Calculated properties

Ag1 Cu6 Ni1 (Pmm2) by DFT (r2SCAN) → mean density of states in a window of roughly ±0.4 eV centred on E_F 0.442 states/eV per atom
Au1 Ba6 Ni1 (P3̄1c) by vdW-DF2 → heat of formation -0.26 eV atom⁻¹
Au1 In1 Pd1 (I4mm) by r2SCAN-L → heat of formation -0.32 eV atom⁻¹
Re1 S1 Se1 (R3m) by rev-vdW-DF2 → heat of formation -0.25 eV atom⁻¹
Li2 S2 Se1 Sn1 (Cmc2₁) by DFT (PBEsol) → v_t (polycrystal) 1.915 km/s, elastic-constant Debye temperature T_D 224.2 K
Sc3Ni2Hg (P4/mmm) by hybrid DFT (HSE06) → B_0 99 GPa
Co1 Ga1 Sm1 (P4/nmm) by PET-OMat-S (machine-learned potential) → heat of formation -0.43 eV atom⁻¹
r-boron nitride (R3m), sheared by +1.5% between the [11̄00] and [112̄0] axes by hybrid DFT (HSE06) → calculated smallest valence-to-conduction band gap at the same k-point 6.109 eV; vs expt.: BN (hexagonal (layered), P63/mmc): smallest direct gap 6.42 eV (film, 300 K, photocurrent excitation spectroscopy)
NaMnO₂ (sodium manganese(III) oxide) (P2/c), +1.5% [001] uniaxial strain by hybrid DFT (HSE06) → calculated band gap 3.51 eV
C₂₈H₁₈N₂O₂ (P2₁/c), at 4.5 GPa by MN15 → calculated band gap 2.14 eV; vs expt.: C28H18N2O2 (P21/c): optical gap 1.7 eV (film, UV-vis absorption edge)
Hf1 Pt2 S8 Sn1 (P2/m) by r2SCANh → calculated smallest valence-to-conduction band gap at the same k-point 1.716 eV
In2 Rh1 (I4/mcm) by SevenNet-0 (machine-learned potential) → C44 17.91 GPa, highest zone-center phonon frequency of the computed cell 205.5 1/cm, Poisson's ratio (Voigt–Reuss–Hill average) 0.385, longitudinal wave velocity of the polycrystalline aggregate 3.839 km/s, v_t (polycrystal) 1.659 km/s, elastic-constant Debye temperature T_D 203.0 K
Br6 Hf1 V1 (P3̄1m), ++− spin pattern by DFT-LDA → maximum atom-resolved spin moment 2.299 μ_B, energy with respect to the calculation started from parallel spins -44.12 meV per V atom
Bi2 S9 Sb2 Sc2 (Cm) by r2SCAN+D3(BJ) → d_avg (S site to first-shell neighbours) 2.749 angstrom
Cu6 Pb1 (R3̄m) by DFT (PBEsol) → mean density of states in a window of roughly ±0.2 eV centred on E_F 0.300 states/eV per atom, C11 205.9 GPa, C12 99.52 GPa, C13 80.07 GPa, C33 104.2 GPa, C44 29.28 GPa
Ba2 Mo1 Nb1 O6 (Fm3̄m), at 10 GPa by DFT (PBEsol) (remark: not the ground state) → volume per atom 12.6 Å³ per atom
C1 Cr1 Mo1 N1 (P3m1), (0001)-plane biaxial strain: +2% by SevenNet-l3i5 (machine-learned potential) → E_strain 14.04 meV atom⁻¹, half-trace of the in-plane stress tensor (compression negative) 11.09 GPa
Ag2 Hf1 O4 Rb2 (C222) by DFT (PBEsol) (remark: without LO-TO splitting) → top zone-centre optical mode 652 1/cm
Al4 Nb1 Ni2 Pt1 (R3m) by DFT (PBEsol) → heat of formation -0.57 eV atom⁻¹
C4 Hf5 N2 Ti1 (C2/m) by PET-OMat-S (machine-learned potential) → heat of formation -1.30 eV atom⁻¹
Nb1 Sn4 Ta1 (I422) by DFT (PBEsol) → volume per atom 21.8 Å³ per atom
Co2 Fe1 Mn1 Ni4 (Pmm2), (001)-plane biaxial strain: -4.5% by revTPSS → net magnetization 1.45 μ_B/atom
Cu2Sb-type manganese aluminum germanide, -2.25% biaxial strain parallel to (001), zero out-of-plane strain by DFT-LDA → net magnetization 0.65 μ_B/atom; vs expt.: unstrained MnAlGe (Cu2Sb type, P4/nmm): saturation moment per atom 0.567 μB
C3 Cr2 Ti2 (R3̄m), with the lattice vectors of Ti₂Mo₂C₃ by DFT (PBEsol) → mean density of states in a window of roughly ±0.2 eV centred on E_F 0.938 states/eV per atom, DOS spin polarization near E_F 30.31 %, maximum atom-resolved spin moment 1.288 μ_B